Calculated properties

| compound | symmetry | case | theory | cell volume per atom [A^3/atom] | measured |
|---|---|---|---|---|---|
| Ti-V-In compound Ti2VIn | Cmcm | - | r2SCAN | 17.6 | - |
| ZrTiAs | I4/mmm | - | r2SCAN | 17.7 | - |
| LuSc7Cr8Te8O48 | P-1 | - | r2SCAN+U | 11.3 | - |
| strontium bismuth copper oxide (Sr3Bi4Cu2O12) | P1 | NSP calculation | r2SCAN | 15.0 | - |
| magnesium cadmium telluride (MgCd4Te5) | P3m1 | - | r2SCAN+rVV10 | 34.4 | - |
| barium tin sulfide (BaSn3S4) | Cm | - | r2SCAN+rVV10 | 26.2 | - |
| B19 WIr | - | - | r2SCAN | 14.9 | volume = 14.78 Å³/atom (diffraction) |
| GeVO(PO4) | Pna21 | - | HSE06 | 12.5 | - |
| platinum copper germanide (Pt11CuGe24) | P2/m | - | r2SCAN | 17.6 | - |
| tin iridium selenide (SnIrSe) | P21/c | - | r2SCAN+rVV10 | 20.2 | - |
| zirconium titanium carbide (Zr2TiC3) | P-3m1 | - | PBEsol | 11.8 | - |
| Np-Sc-Ru compound NpSc5Ru6 | Cmmm | - | r2SCAN | 16.7 | - |
| rubidium neptunium oxide (Rb2NpO4) | I4/mmm | - | r2SCAN+U | 18.6 | - |
| strontium zinc germanide (Sr2Zn3Ge) | Fmmm | - | r2SCAN+rVV10 | 24.2 | - |
| Mg-Ti compound MgTi | Cmme | - | r2SCAN | 19.4 | - |
| strontium gadolinium molybdenum oxide (Sr2GdMoO6) | P21/c | - | r2SCAN | 14.1 | - |
| AgGaO2 | Pna21 | - | r2SCAN | 13.6 | volume = 13.59 Å³/atom (293 K, diffraction) |
| Hf-In-Al compound Hf4In5Al | Cmmm | - | r2SCAN+rVV10 | 21.3 | - |
| InAsTe3 | P21/c | - | HSE06 | 36.7 | - |
| magnesium cadmium tantalum nitride (Mg15CdTa8N24) | P1 | - | r2SCANh | 13.2 | - |
| MgBe8Cd7Ge16P32 | I-4 | - | r2SCANh | 19.8 | - |
| cerium nickel carbide (Ce2Ni5C3) | P4/mbm | - | r2SCAN | 13.4 | - |
| thallium lead iodide (Tl6PbI8) | R-3 | - | r2SCAN+rVV10 | 41.8 | - |
| CdAl4As4Se | R3m | - | r2SCAN | 23.8 | - |